Computed values

Within PW91, rhombohedral dititanium trioxide in R-3c, rhombohedral is found to have a minimum optical phonon frequency ω_min at the Γ point (imaginary modes negative) of 202.1 cm^-1. Within r²SCAN, trigonal TiSi3C4 in P3m1, trigonal is found to have a m_e* of 0.52 m_0. orthorhombic ordered Sn0.5Si0.5O2 in Cmmm, orthorhombic (biaxial ε_∥ = -0.75%, (010) plane) was studied in GGA-PBEsol, where its strain energy equals 2.843 meV atom⁻¹ and its average in-plane normal stress (+ tensile, − compressive) equals -5.653 GPa. tetragonal ordered Ca0.5Sr0.5HfO3 in P4/mmm, tetragonal (P = 12 GPa) was studied in PET-OMAD-S (machine-learned potential), where its cell volume per atom equals 12.8 Å3/atom. MnP-type platinum monosilicide ((001) biaxial strain, ε_∥ = -4.5%, ε_⊥ = 0) was studied in GGA-PBE, where its mean density of states in a window of roughly ±0.2 eV centred on E_F equals 0.232 states/eV per atom. Within PET-OMat-S (machine-learned potential), monoclinic In5BP6 in Cm, monoclinic (remark: without LO-TO splitting) is found to have a highest phonon wavenumber at q = 0 (without LO–TO splitting) of 552 cm^-1. Within GGA-PBE, rhombohedral MnVO3 in R-3, rhombohedral (P = 6 GPa) is found to have a lattice parameter a of 4.968 Å, a lattice constant c of 13.98 Å, a density ρ of 5.131 g cm⁻³, an average distance from each atom to its closest neighbor of 1.910 Å, a shortest center-to-vertex distance in the Mn coordination polyhedron of 2.003 Å and a maximum first-shell bond length around manganese of 2.162 Å. monoclinic Zn5Cu3O8 in Cm, monoclinic (P = 1 GPa) was studied in rev-vdW-DF2 (remark: doubtful), where its mean density of states in a window of roughly ±0.4 eV centred on E_F equals 0.525 states/eV per atom. Within TPSS, a sheet of InSe (+1.5% biaxial strain in its plane) is found to have an orientationally averaged effective hole mass (harmonic average) of 3.038 m_0, a strain energy of 2.588 meV atom⁻¹ and a mean in-plane stress (σ_xx + σ_yy)/2 (negative in compression) of 0.872 N/m. Within rVV10, monoclinic SnPt3S4Se4 in P2/m, monoclinic is found to have a lattice parameter a of 6.477 Å, a lattice constant b of 3.740 Å, a lattice constant c of 10.72 Å, a density ρ of 7.339 g cm⁻³, an average distance from each atom to its closest neighbor of 2.524 Å and a conventional unit cell angle β of 90.37 °. Within PET-OMat-S (machine-learned potential), hexagonal Hf3Ru3BiAsP in P-6, hexagonal is found to have a cell volume per atom of 17.4 Å3/atom. trigonal ordered Ga0.5Al0.5N in P3m1, trigonal (+1% strain applied along the [1-100] axis) was studied in PBEsol+D3, where its orientationally averaged effective hole mass (harmonic average) equals 0.601 m_0. Within GGA-PBEsol, MoCrO4 in Cmm2 (+2% uniaxial strain along [100]) is found to have a mean density of states in a window of roughly ±0.4 eV centred on E_F of 0.310 states/eV per atom and a maximum spin magnetic moment on a single atom of 2.374 μB. trigonal CdBeSSe in P3m1, trigonal was studied in GGA-PBE, where its density ρ equals 4.506 g cm⁻³, its average distance from each atom to its closest neighbor equals 2.309 Å, its lattice parameter a equals 3.854 Å, its lattice constant c equals 6.661 Å and its average nearest-neighbor distance at the 4-coordinate Be site equals 2.280 Å. cubic potassium metaniobate was studied in MACE-MPA-0 (machine-learned potential), where its relative energy E_rel (reference: R3m structure) equals 12.55 meV atom⁻¹. WO3 in P4/nmm (-0.5% biaxial strain in the (100) plane) was studied in PBE+SOC, where its m_e* equals 0.24 m_0. Experimentally, unstrained WO3 (P21/c) has an electron mass of 0.9 m_e (298 K, approximate value). Within GGA-PBE, orthorhombic ZrNiSi2 in Pmn2_1, orthorhombic is found to have a cell volume per atom of 14.5 Å3/atom. Within DFT-LDA, Cs2PbSnI6 in P4/m (at 2 GPa) (remark: doubtful: the gap is so narrow that the bands may be inverted) is found to have a m_e* of 0.07 m_0. SnHg3Se3Te in Pm was studied in rev-vdW-DF2, where its cell volume per atom equals 29.5 Å3/atom. orthorhombic MoAl2B2 in Imm2, orthorhombic was studied in MACE-MPA-0 (machine-learned potential) (remark: without LO-TO splitting), where its highest phonon wavenumber at q = 0 (without LO–TO splitting) equals 743 cm^-1. monoclinic ordered PbGeSe1.5Te1.5 in Cm, monoclinic (biaxial ε_∥ = -1.5%, (001) plane) was studied in rVV10, where its lattice parameter a equals 19.33 Å, its lattice constant b equals 4.144 Å, its lattice constant c equals 7.521 Å, its density ρ equals 6.666 g cm⁻³, its average distance from each atom to its closest neighbor equals 2.826 Å and its shortest center-to-vertex distance in the Te coordination polyhedron equals 2.813 Å. triclinic ScGaGeSiO7 in P1, triclinic (biaxial ε_∥ = -1%, (001) plane) was studied in r²SCAN (remark: without LO-TO splitting), where its highest phonon wavenumber at q = 0 (without LO–TO splitting) equals 1075 cm^-1. Within GGA-PBEsol, zincblende zinc monoselenide in F-43m, cubic (-2% strain applied along the [111] axis) (remark: doubtful) is found to have an orientationally averaged electronic relative permittivity ε_r,∞ of 7.420 and an orientationally averaged refractive index in the long-wavelength limit of 2.724. Experiment gives unstrained ZnSe (F-43m) an electronic permittivity of 6.2 and a refractive index of 2.4 (at 2500 nm). Within PBE+U, hexagonal Gd2IrZn3 in P6_3/mmc, hexagonal is found to have a maximum spin magnetic moment on a single atom of 7.000 μB. Hf5Zr3N8 in Cm was studied in AM05, where its mean density of states in a window of roughly ±0.4 eV centred on E_F equals 0.297 states/eV per atom. Au2BiSn in P-6m2 was studied in GGA-PBE, where its cell volume per atom equals 25.7 Å3/atom. Within GGA-PBEsol, trigonal Y3GaN4 in P3m1, trigonal is found to have a cell volume per atom of 16.0 Å3/atom. tetragonal LiBeAs in P4/nmm, tetragonal (biaxial ε_∥ = +0.75%, (110) plane) was studied in HSE06@PBE, where its calculated E_g (direct) equals 1.949 eV. orthorhombic PdAuSn8 in C222, orthorhombic (P = 2 GPa) was studied in GGA-PBE, where its maximum first-shell bond length around gold equals 2.914 Å and its ΔV/V_0 equals -3.356 %. monoclinic ordered Mg0.5Cd0.25Zn0.25S in Pm, monoclinic was studied in GGA-PBE, where its m_e* equals 0.22 m_0. monoclinic ordered PdGe0.5Si0.5 in P2_1, monoclinic (biaxial ε_∥ = +2.4%, (001) plane) was studied in GGA-PBEsol, where its maximum first-shell bond length around palladium equals 3.033 Å and its strain component in the direction normal to (001) equals -3.760 %. trigonal GaAl2P3 in P3m1, trigonal was studied in MACE-MPA-0 (machine-learned potential), where its minimum optical phonon frequency ω_min at the Γ point (imaginary modes negative) equals 82.70 cm^-1.